Computed values

optB88-vdW gives Ag substituting for Rh (site 1 of 2) in La8Rh5Co (I-4) (1 in 10) a D(E) averaged from about 0.4 eV below to about 0.4 eV above E_F of 0.609 states/eV per atom. HSE06 hybrid DFT predicts that a neutral copper monovacancy (V_{Cu}) in rhombohedral Ba₂NiCu (R3m, #160) (28-atom cell) has a D(E) averaged from about 0.4 eV below to about 0.4 eV above E_F of 0.628 states/eV per atom. OFR2 gives tetragonal WRu₂Al (P4/mmm, #123) a D(E) averaged from about 0.2 eV below to about 0.2 eV above E_F of 0.554 states/eV per atom and an average band velocity magnitude at E_F of 4.933 10⁵ m/s. rVV10 predicts that tetragonal Ta₂MnFe (P4/mmm, #123) has a net magnetization of 0.18 μB per atom. r2SCAN+rVV10 predicts that a neutral native arsenic interstitial (Asᵢ) in tetragonal K₂Sc₂As₂O (I4/mmm, #139) (35-atom cell, from the pure elements) has a ΔE_f of 2.10 eV. PET-MAD-S 1.6 (machine-learned potential) predicts that the (112̄0) facet of rhombohedral CaRuGa₂ (R3̄m, #166) (4.2 Å film) has a surface energy per unit area of 1.08 J/m². DFT (PBEsol) gives a vanadium-for-niobium substitution in tetragonal Mg₄NbRh₅ (P4/mmm, #123) (1 in 4) an energy of substitution of 0.29 eV. HSE06 hybrid DFT gives a thin (110)-oriented layer of FrTlCl₃ (about 8 Å thick, with I for the outermost Cl) an E_vac − E_CBM of 4.66 eV. r2SCAN+SOC predicts that S substituting for P in BaIr8P4 (P-1) (1 in 8) (remark: doubtful: it includes the strain energy of another functional's geometry) has an energy of substitution of 1.31 eV. DFT (PBEsol) gives trigonal TiV₅S₆ (P3̄1m, #162) (remark: doubtful: the cell and its end members may not have kept one structure) an enthalpy of mixing ΔH_mix from the P63/mmc end members TiS and VS of 5.412 meV atom⁻¹. r2SCAN+D3(BJ) predicts that a phosphorus-for-mercury substitution (P_{Hg}) in stannite Cu₂HgGeS₄ (1 in 4) has an energy of substitution of 2.09 eV. DFT (PBEsol) predicts that Cu substituting for Pd in Cr3PdN (R-3m) (1 in 7) (remark: doubtful) has an energy of substitution of 0.62 eV. r2SCAN meta-GGA gives orthorhombic Mo₂C (Pbcn, #60) a unit cell dimension a of 4.729 angstrom, a lattice constant b of 6.043 angstrom, a lattice parameter c of 5.211 angstrom, a ρ of 9.095 g/cc, a ⟨d_NN⟩ of 2.096 angstrom and a shortest interatomic distance of 2.096 angstrom. In the lab, Mo2C (Pbcn) shows a = 4.731 Å (powder XRD, on the paper's own axes) and a density of 9.06 g/cm³ (α, orthorhombic, X-ray density). mBEEF gives an yttrium-for-indium substitution (Y_{In}) in hexagonal InGaO₃ (P6₃/mmc, #194) (1 in 6) (remark: doubtful: it includes the strain energy of another functional's geometry) an energy of substitution of -5.13 eV. r2SCAN meta-GGA gives monoclinic Ca₂Mn₂P₂N (C2/m, #12) a lowest zone-centre optic mode frequency (negative when imaginary) of 162.2 1/cm. HSE06 hybrid DFT predicts that orthorhombic TaW₃Mo₄Ru₄Pt₄ (Immm, #71) has a D(E) averaged from about 0.4 eV below to about 0.4 eV above E_F of 0.461 states/eV per atom and an enthalpy of mixing ΔH_mix from the Pmmm end members WMoRuPt and TaMoRuPt of -5.310 meV atom⁻¹. TM predicts that a sheet of Ge2Si10H3 (with Br for the outermost H) has an E_vac − E_CBM of 4.68 eV. r2SCAN meta-GGA gives ZrPdSi (Pnma) a unit cell dimension a of 6.643 angstrom, a lattice constant b of 3.890 angstrom and a lattice parameter c of 7.620 angstrom. Experiment gives it a = 6.59, b = 3.89, c = 7.57 Å (quoted from experiment, on the paper's own axes). r2SCAN+D3(BJ) predicts that a silver-for-magnesium substitution (Ag_{Mg}) in hexagonal Mg₂Cu₃P (P6₃/mmc, #194) (1 in 12) has an energy of substitution of 0.41 eV. r2SCAN meta-GGA predicts that neutral fluorine at an interstitial site (Fᵢ) in monoclinic Y₂SiMoO₈ (C2, #5) (24-atom cell) has a largest displacement of a host atom of 0.327 angstrom. DFT (PBEsol) gives monoclinic Ti₂TaNb₈ (C2/m, #12) a D(E) averaged from about 0.4 eV below to about 0.4 eV above E_F of 1.468 states/eV per atom. DFT-LDA predicts that Bi substituting for S in TaSnSSe3 (P3m1) (1 in 4) (remark: doubtful: it includes the strain energy of another functional's geometry) has an energy of substitution of 2.53 eV. AM05 gives the (110) facet of orthorhombic HfTa₃Si₂ (Fmm2, #42) (8.8 Å film) a D(E) averaged from about 0.2 eV below to about 0.2 eV above E_F of 0.612 states/eV per atom. PET-OMat-S (machine-learned potential) gives rhombohedral LiTbSe₂ (R3̄m, #166) an average volume per atom of 23.5 Å3/atom.